| formula | symmetry | system | lab value | theory | remark | highest Γ-point phonon frequency [cm⁻¹] |
|---|---|---|---|---|---|---|
| tetragonal BaTiO3 | P4mm | +0.8% biaxial strain in the (100) plane | unstrained BaTiO3 (P4mm): highest zone-centre phonon = 515 cm⁻¹ (single crystal, Raman) | r2SCAN+D3(BJ) | without LO-TO splitting | 550 |
| Cu1 Ga6 Ru1 | P-6m2 | - | - | PET-OMat-S (machine-learned potential) | without LO-TO splitting | 219 |